| formula | symmetry | system | measured | functional | average volume per atom [A^3/atom] |
|---|---|---|---|---|---|
| Sc3Ru2Ga | P4/mmm | - | - | r2SCAN | 17 |
| ZnHfO3 | R3c | - | - | HSE06 | 12 |
| Pb2SnSSe2 | Imm2 | - | - | r2SCAN | 28 |
| Lu2WMo | P4mm | - | - | r2SCAN | 21 |
| BaCa2Mg | Fm-3m | - | - | PET-OMat-S (machine-learned potential) | 39 |
| RbZnP | P4/nmm | - | - | r2SCAN | 24 |
| KPbIrH6 | F-43m | - | - | r2SCAN+rVV10 | 12 |
| SnGeO4 | Cmmm | ε_biax = -1.5% in the (001) plane | - | rigid-ion Morse (force field) | 10 |
| rock-salt InSe | Fm-3m | +1.5% biaxial strain in the (001) plane | - | PET-OMAD-S (machine-learned potential) | 25 |
| AgAuCuVTe4 | P222 | - | - | LDA | 27 |
| stannite Cu2CdSnSe4 | I-42m | -3.6% biaxial strain in the (100) plane | unstrained Cu2CdSnSe4 (I-42m): volume = 24.26 Å³/atom (diffraction) | PBEsol | 23 |
| Cs2CdCl2Br2 | I4/mmm | - | - | PET-OMAD-S (machine-learned potential) | 35 |
| ZrCu4Al | F-43m | - | - | MS-B86bl | 14 |
| K2TlInO4 | P2/m | - | - | r2SCAN | 15 |
| IrPtCuGa | F-43m | - | - | HSE06 | 14 |
| Cd2STe | P3m1 | - | - | PBEsol | 29 |
| Al2O3 | P63/mmc | at 4 GPa | Al2O3 (R-3c) at ambient pressure: volume = 8.47 Å³/atom (300 K, diffraction) | rSCAN | 9 |
| RbLiMgS2 | I-4m2 | - | - | PBEsol | 23 |
| HfGe2 | P6222 | - | HfGe2 (Cmcm): volume = 18.03 Å³/atom (diffraction) | r2SCAN | 18 |
| HfMo2Se2Te4 | P-6m2 | - | - | rVV10 | 27 |
| Sc3In2N5 | Immm | - | - | PET-OMAD-S (machine-learned potential) | 12 |
| BeZn2Se3 | Imm2 | - | - | optPBE-vdW | 22 |
| Ga4P3Sb | I-42m | - | - | r2SCAN | 22 |
| Ti6TaMoGe4 | C2/m | - | - | r2SCAN | 16 |
| In3AsSb2 | P-3m1 | - | - | PBEsol | 26 |
| YNiGe2 | R-3m | - | - | r2SCAN | 18 |
| CeFeGe3 | I4mm | - | - | PBEsol | 18 |
| BaMg2AgAl | I4mm | - | - | SOGGA | 26 |
| AuGeAs2 | C2/m | - | - | r2SCAN | 20 |
| L12 Ni3Si | - | - | - | HISS | 10 |
| IrPdGeSi | Pmn21 | - | - | PBEsol | 15 |
| BiGa2Al3As6 | P3m1 | - | - | LDA | 24 |